YSc₄GaN₆ in Cm | HSE03 | computed smallest direct gap: 1.358 eV
Zn₃HgTe₄ in Amm2, Imm2 atomic arrangement | MACE-MPA-0 (machine-learned potential) | volume: 31.5 A^3/atom
Al₄In₄Sb₅As₃ in P3m1 | PET-OMat-S (machine-learned potential) | ΔHf: -0.16 eV per atom
AuGaAl in F4̄3m, (001)-plane biaxial strain: +1.5% | SevenNet-0 (machine-learned potential) | elastic strain energy: 0.810 meV atom⁻¹ | mean in-plane normal stress in the tension-positive convention: 0.509 GPa
Ta₃S₅Te, two-dimensional (2D) nanosheet | LDA (remark: doubtful) | vacuum work function: 5.46 eV
CdSnO₂ in P4mm | rev-vdW-DF2 | volume: 17.1 A^3/atom
Y2GeO5 in C2/c, -0.8% biaxial strain in the (001) plane | PBE | average electron effective mass: 0.47 m_e
CdHgTe2 in R3m, +1.5% uniaxial strain along [0001] | PBEsol | cell length a: 4.573 Å | c lattice constant: 22.79 Å | mass density: 6.856 g/cc | average nearest-neighbor distance: 2.814 Å | minimum first-shell distance around Cd: 2.809 Å | first-shell Cd bond distance (max.): 2.820 Å
Ca₂In₃As₃ in P4mm, under uniaxial strain of +1% in the [110] direction | PBEsol | volume: 23.2 A^3/atom
GdPt₄In in F4̄3m, (001)-plane biaxial strain: +1.5% | CHGNet 0.3.0 (machine-learned potential) | volume: 19.0 A^3/atom
Ge₃Si₅ in Pmm2 | GFN1-xTB (tight binding) | volume: 22.8 A^3/atom
hcp Mg in P63/mmc, +0.75% uniaxial strain along [11-20] | PBEsol | cell length a: 3.166 Å | c lattice constant: 5.136 Å | mass density: 1.796 g/cc | average nearest-neighbor distance: 3.155 Å | minimum first-shell distance around Mg: 3.155 Å | first-shell Mg bond distance (max.): 3.204 Å; vs experiment: unstrained Mg (P63/mmc): a = 3.209, c = 5.21 Å (298 K), density 1.738 g/cm³ (near STP)
Zr₂TiSSe₅ in Cm, at p = 2 GPa | LDA | density of states within about 0.2 eV of the Fermi energy: 0.189 states/eV per atom
Hf3S4Se2, sheet, -1.5% biaxial strain in its plane | GLLB-SC | computed E_gap: 1.65 eV
Ba₄Ti₃O₁₀ in Cmce, under uniaxial strain of -2.4% in the [010] direction | PBEsol | average electron effective mass: 0.62 m_e
WMoTe₄ in P6̄m2 | rVV10 | cell length a: 3.605 Å | c lattice constant: 14.27 Å | mass density: 8.171 g/cc | average nearest-neighbor distance: 2.772 Å
W₂Mo₂S₃Te₅ in Pm | optB88-vdW (remark: doubtful: it includes the strain energy of another functional's geometry) | ΔHf: -0.38 eV per atom
ScAlN₂ in Imma | MACE-MPA-0 (machine-learned potential) | ΔHf: -1.50 eV per atom
LiAgC₁₂ in P6/mmm | PBE | mass density: 2.325 g/cc | average nearest-neighbor distance: 1.692 Å | cell length a: 4.287 Å
LaScBiAlO6 in R3, +5.4% shear strain between [11-20] and [1-100] | PBE0 | computed E_gap: 4.17 eV
Ba₂SrZr₃O₉ in Cmmm | PBEsol | volume: 14.4 A^3/atom
HgZnSe₂ in P3m1 | Stillinger-Weber (force field) | elastic tensor component C44: 17.43 GPa | ν (Hill average): 0.331 | longitudinal sound velocity vl (polycrystalline): 3.574 km s⁻¹ | transverse acoustic velocity vT in polycrystalline form: 1.798 km s⁻¹ | Debye temperature from elastic constants: 204.5 K
L12 LiAu₃ | PBEsol | VRH shear modulus G: 35.45 GPa | E_Hill: 97.50 GPa | elastic tensor component C11: 161.3 GPa | elastic tensor component C12: 114.4 GPa | elastic tensor component C44: 46.76 GPa | ν (Hill average): 0.375
GdAuSi₂ in Immm | PBE+U | magnetization M: 0.00 Bohr magnetons per atom
TaNbCo₄ in P6̄m2, (0001)-plane biaxial strain: +0.8% | PBE | strain perpendicular to the (0001) plane: -0.595 %
NaLa₂FeO₆ in R3̄, (112̄0)-plane biaxial strain: +2% | HSE06 | magnetization M: 0.30 Bohr magnetons per atom
ZrSiO4 in F-43m | PET-OMat-S (machine-learned potential) (remark: without LO-TO splitting) | highest phonon wavenumber at q = 0 (without LO–TO splitting): 1040 1/cm; vs experiment: ZrSiO4 (zircon, tetragonal, I41/amd): highest zone-centre phonon 1008 cm⁻¹ (Raman spectroscopy)
MoPt2Si3 in Pmc21, -1% biaxial strain in the (001) plane | PBEsol | density of states within about 0.4 eV of the Fermi energy: 0.212 states/eV per atom | elastic strain energy: 3.862 meV atom⁻¹ | mean in-plane normal stress in the tension-positive convention: -4.355 GPa
Sn₅Si₇ in P3m1, (101̄0)-plane biaxial strain: +0.8% | GFN1-xTB (tight binding) | elastic strain energy: 1.058 meV atom⁻¹ | mean in-plane normal stress in the tension-positive convention: 0.767 GPa
CdHgPBr in Pmm2, under uniaxial strain of +1.5% in the [010] direction | PBEsol (remark: without LO-TO splitting) | highest phonon wavenumber at q = 0 (without LO–TO splitting): 360 1/cm
InGaN₂ in P3m1 | PBE | VRH shear modulus G: 69.45 GPa | E_Hill: 178.6 GPa | elastic tensor component C11: 231.5 GPa | elastic tensor component C12: 93.09 GPa | elastic tensor component C13: 79.41 GPa
GeSb2Te4 in I-4m2 | PET-OMAD-S (machine-learned potential) (remark: doubtful: it includes the strain energy of another functional's geometry) | relative energy vs. the R3m polymorph: 107.1 meV atom⁻¹